Simulation summary

formula & space group & system & functional & calculated E_g (direct) [eV] & experiment \\
\hline
α-cristobalite SiO2 & - & - & vdW-DF & 5.607 & SiO2 (P42/mnm): optical gap 8.75 eV (single crystal, 290 K, optical absorption threshold) \\
ordered Ge0.375Si0.625 & Cmm2, no. 35 & -0.8% axial strain in the [010] direction & GFN1-xTB (tight binding) & 0.176 & - \\